First-principles data

| Crystal | Space group | Functional | Predicted full width at half maximum of each of the two Ce³⁺ emission sub-bands at 300 K [meV] |
|---|---|---|---|
| BaInI3 | Pnma, no. 62 | an estimate of Ce³⁺'s light (r²SCAN+U ΔSCF and a learned potential's force constants) | 106 |